Task: estimate the HSE06+D3 result for C5H6N4O (P21).
Answer: lattice constant a 3.749 Å, lattice constant b 10.44 Å, lattice constant c 14.77 Å, density 1.591 g/cm³, mean distance to the nearest neighbour 1.131 Å and β of the conventional cell 94.13 °
In experiments on C5H6N4O (P21), a = 3.78, b = 10.572, c = 15.039 Å (single crystal, 295 K, single-crystal X-ray diffraction, on the paper's own axes).

Q: What does HSE06+D3 give for Ga4Te2SeS (Pm) (+1% uniaxial strain along [010])?
A: The lattice constant a is 6.674 Å, the lattice constant b is 3.939 Å, the lattice constant c is 8.545 Å, the density is 4.881 g/cm³, the mean distance to the nearest neighbour is 2.464 Å and the shortest distance from S to its first shell of neighbours is 2.341 Å.

Q: What does r²SCAN give for hafnium gallium nitride (Hf₂GaN) (#166)?
A: The lattice constant a is 3.196 Å, the lattice constant c is 20.72 Å, the density is 11.98 g/cm³, the mean distance to the nearest neighbour is 2.393 Å, the shortest distance from N to its first shell of neighbours is 2.235 Å and the longest distance from N to its first shell of neighbours is 2.235 Å.

Task: estimate the HSE06 result for SbGaO₂Se (#99) ((001) in-plane biaxial strain of -1.5%).
Answer: lattice constant a 3.694 Å, lattice constant c 5.893 Å, density 6.247 g/cm³, mean distance to the nearest neighbour 2.115 Å, shortest distance from Ga to its first shell of neighbours 1.995 Å and longest distance from Ga to its first shell of neighbours 1.995 Å

Q: What does r²SCAN give for ZnAu₂Ga intermetallic (#194) (at 10 gigapascals)?
A: The lattice constant a is 4.239 Å, the lattice constant c is 8.353 Å, the density is 13.52 g/cm³, the mean distance to the nearest neighbour is 2.619 Å, the shortest distance from Ga to its first shell of neighbours is 2.564 Å and the longest distance from Ga to its first shell of neighbours is 2.564 Å.

Q: What does r²SCAN give for BiY₂SbO₆ (#146)?
A: The lattice constant a is 6.195 Å and the density is 5.776 g/cm³.

Q: What does GGA-PBEsol give for FeB-type manganese monoboride (#62) (parallel spin configuration)?
A: The lattice constant a is 5.359 Å, the lattice constant b is 2.960 Å, the lattice constant c is 4.070 Å, the density is 6.765 g/cm³ and the mean distance to the nearest neighbour is 1.968 Å.
In experiments on MnB (Pnma), a = 5.539, b = 2.962, c = 4.127 Å (single crystal, 295 K, single-crystal X-ray diffraction, on the paper's own axes). In experiments on MnB (orthorhombic, Pnma), the density is 6.45 g/cm³.

Task: estimate the r²SCAN result for ScTa₂Ga₄ intermetallic (#139) ((001) in-plane biaxial strain of -0.75%).
Answer: lattice constant a 6.550 Å, lattice constant c 5.519 Å, density 9.618 g/cm³, mean distance to the nearest neighbour 2.666 Å, shortest distance from Ga to its first shell of neighbours 2.597 Å and longest distance from Ga to its first shell of neighbours 2.921 Å

Task: estimate the r²SCAN result for Rh₂NiAl₄ intermetallic (#166) ((0001) in-plane biaxial strain of -4.5%).
Answer: lattice constant a 3.955 Å, lattice constant c 20.93 Å, density 6.543 g/cm³, mean distance to the nearest neighbour 2.444 Å, shortest distance from Al to its first shell of neighbours 2.399 Å and longest distance from Al to its first shell of neighbours 2.941 Å

Task: estimate the r²SCAN result for CoPtCu5 (R3m) (+2.4% biaxial strain in the (0001) plane).
Answer: lattice constant a 2.653 Å, lattice constant c 43.22 Å, density 10.81 g/cm³, mean distance to the nearest neighbour 2.535 Å, shortest distance from Co to its first shell of neighbours 2.536 Å and longest distance from Co to its first shell of neighbours 2.653 Å

Q: What does GGA-PBEsol give for FeIr4Zn2Sn (P4/mmm)?
A: The lattice constant a is 4.311 Å, the lattice constant c is 6.107 Å, the density is 15.72 g/cm³ and the mean distance to the nearest neighbour is 2.624 Å.

Q: What does HSE06 give for MgLa2GeO6 (R-3) (-3% biaxial strain in the (0001) plane)?
A: The lattice constant a is 5.349 Å, the lattice constant c is 13.54 Å, the density is 6.990 g/cm³, the mean distance to the nearest neighbour is 1.986 Å, the shortest distance from La to its first shell of neighbours is 2.401 Å and the longest distance from La to its first shell of neighbours is 2.401 Å.

Task: estimate the r2SCAN+D3(BJ) result for Hf₅S₆Te₄ (#156) ((0001) in-plane biaxial strain of +0.75%).
Answer: lattice constant a 3.777 Å, lattice constant c 31.24 Å, density 6.862 g/cm³, mean distance to the nearest neighbour 2.632 Å, shortest distance from Hf to its first shell of neighbours 2.531 Å and longest distance from Hf to its first shell of neighbours 2.571 Å

Task: estimate the r2SCAN+rVV10 result for rhombohedral graphite (carbon) (#166) (at 8 gigapascals).
Answer: lattice constant a 2.443 Å, lattice constant c 9.029 Å, density 2.565 g/cm³, mean distance to the nearest neighbour 1.410 Å, shortest distance from C to its first shell of neighbours 1.410 Å and longest distance from C to its first shell of neighbours 1.410 Å
Experiment gives C (graphite, rhombohedral, R-3m) at ambient pressure a = 2.46, c = 10.06 Å. Experiment gives C (phase not stated) at ambient pressure a density of 3.52 g/cm³ (single crystal, 298 K, listed as crystal).

Task: estimate the r²SCAN result for MoCr2Ge (Ama2) (-1% biaxial strain in the (010) plane).
Answer: lattice constant a 4.612 Å, lattice constant b 6.712 Å, lattice constant c 6.604 Å, density 8.857 g/cm³, mean distance to the nearest neighbour 2.386 Å and shortest distance from Mo to its first shell of neighbours 2.337 Å

Task: estimate the GGA-PBEsol result for chromium titanium zirconium nitride (CrTi₂ZrN₄) (#160).
Answer: lattice constant a 3.046 Å, lattice constant c 28.95 Å, density 6.318 g/cm³ and mean distance to the nearest neighbour 2.111 Å

Q: What does r²SCAN give for Sb2Te3 (R-3c)?
A: The lattice constant a is 7.684 Å, the lattice constant c is 21.28 Å, the density is 5.735 g/cm³ and the mean distance to the nearest neighbour is 3.023 Å.
Experiment gives Sb2Te3 (rhombohedral, R-3m) a density of 6.5 g/cm³.

Task: estimate the r²SCAN result for Zr₂MnCu intermetallic (#71) ((001) in-plane biaxial strain of -3%).
Answer: lattice constant a 6.207 Å, lattice constant b 6.254 Å, lattice constant c 13.34 Å, density 7.723 g/cm³, mean distance to the nearest neighbour 2.729 Å and shortest distance from Cu to its first shell of neighbours 2.762 Å

Task: estimate the r²SCAN result for CaMgPd2Si2 (P-3m1).
Answer: lattice constant a 4.235 Å, lattice constant c 7.040 Å, density 5.063 g/cm³, mean distance to the nearest neighbour 2.626 Å, shortest distance from Mg to its first shell of neighbours 2.742 Å and longest distance from Mg to its first shell of neighbours 2.848 Å

Q: What does HSE06 give for GeCu₂O₄ (#15) ((110) in-plane biaxial strain of -1%)?
A: The lattice constant a is 5.560 Å, the lattice constant c is 9.787 Å, the density is 5.791 g/cm³, the mean distance to the nearest neighbour is 1.811 Å, the shortest distance from Cu to its first shell of neighbours is 1.931 Å and the longest distance from Cu to its first shell of neighbours is 1.950 Å.

Q: What does r2SCAN+D3(BJ) give for CS₁₄ (#166) (at 6 gigapascals)?
A: The lattice constant a is 9.850 Å, the lattice constant c is 10.73 Å, the density is 2.547 g/cm³, the mean distance to the nearest neighbour is 1.943 Å, the shortest distance from C to its first shell of neighbours is 1.549 Å and the longest distance from C to its first shell of neighbours is 1.549 Å.
In experiments on CS14 (rhombohedral, R-3m) at ambient pressure, a = 10.668, c = 11.551 Å (single crystal, X-ray diffraction).

Task: estimate the HSE06 result for Ge₄STe₃ (#160) ((0001) in-plane biaxial strain of +1%).
Answer: lattice constant a 8.279 Å, lattice constant c 10.72 Å, density 5.524 g/cm³, mean distance to the nearest neighbour 2.633 Å, shortest distance from Ge to its first shell of neighbours 2.458 Å and longest distance from Ge to its first shell of neighbours 3.180 Å

Q: What does r²SCAN give for LaFeSe3 (Pnma) (spins ferromagnetic)?
A: The lattice constant a is 7.600 Å, the lattice constant b is 9.610 Å, the lattice constant c is 6.520 Å, the density is 6.021 g/cm³ and the mean distance to the nearest neighbour is 2.592 Å.

Task: estimate the HSE06 result for Sn2BiScSe2S3 (Cm) (+3.6% biaxial strain in the (001) plane).
Answer: lattice constant a 13.40 Å, lattice constant b 5.927 Å, lattice constant c 9.515 Å, density 4.792 g/cm³, mean distance to the nearest neighbour 2.602 Å and shortest distance from Sc to its first shell of neighbours 2.503 Å

Q: What does r²SCAN give for hafnium zirconium molybdenum oxide (HfZrMo₄O₁₆) (#6) ((001) in-plane biaxial strain of +1.6%)?
A: The lattice constant a is 7.432 Å, the lattice constant b is 5.985 Å, the lattice constant c is 9.072 Å, the density is 3.742 g/cm³, the mean distance to the nearest neighbour is 1.785 Å and the shortest distance from Mo to its first shell of neighbours is 1.694 Å.

Q: What does r²SCAN give for niobium cobalt germanide (NbCoGe) (#62)?
A: The lattice constant a is 6.313 Å, the lattice constant b is 3.727 Å, the lattice constant c is 7.098 Å, the density is 8.928 g/cm³, the mean distance to the nearest neighbour is 2.441 Å and the shortest distance from Co to its first shell of neighbours is 2.334 Å.

Task: estimate the GGA-PBEsol result for Li₂HCl (#166) ((0001) in-plane biaxial strain of +3%).
Answer: lattice constant a 3.434 Å, lattice constant c 15.79 Å, density 1.555 g/cm³, mean distance to the nearest neighbour 2.338 Å, shortest distance from Li to its first shell of neighbours 2.293 Å and longest distance from Li to its first shell of neighbours 2.474 Å

Task: estimate the r²SCAN result for zirconium hafnium aluminum nitride (Zr₄HfAlN₆) (#12) ((001) in-plane biaxial strain of +0.5%).
Answer: lattice constant a 12.43 Å, lattice constant b 3.276 Å, lattice constant c 8.031 Å, density 6.997 g/cm³, mean distance to the nearest neighbour 2.049 Å and shortest distance from Zr to its first shell of neighbours 2.047 Å

Task: estimate the r²SCAN result for SnCd₄SiO₈ (#10) (at 1.5 gigapascals).
Answer: lattice constant a 5.542 Å, lattice constant b 3.066 Å, lattice constant c 9.722 Å, density 7.284 g/cm³, mean distance to the nearest neighbour 2.031 Å and shortest distance from Sn to its first shell of neighbours 2.058 Å

Task: estimate the r²SCAN result for Pb2Zn3Se3Te2 (R3m) (at 1 GPa).
Answer: lattice constant a 4.157 Å, lattice constant c 60.10 Å, density 6.109 g/cm³, mean distance to the nearest neighbour 2.612 Å and mean distance from the Pb site to its 4 nearest neighbours 3.013 Å

Q: What does r²SCAN give for molybdenum nickel silicide (MoNi₃Si₅) (#156)?
A: The lattice constant a is 3.736 Å, the lattice constant c is 9.964 Å, the density is 5.687 g/cm³ and the mean distance to the nearest neighbour is 2.310 Å.

Task: estimate the r2SCAN+D3(BJ) result for C₈H₅ClN₄ (#2).
Answer: lattice constant a 3.691 Å, lattice constant b 9.877 Å, lattice constant c 11.27 Å, density 1.612 g/cm³ and mean distance to the nearest neighbour 1.218 Å
In experiments on C8H5ClN4 (P-1), a = 3.755, b = 10.098, c = 11.314 Å (187 K, X-ray diffraction, on the paper's own axes).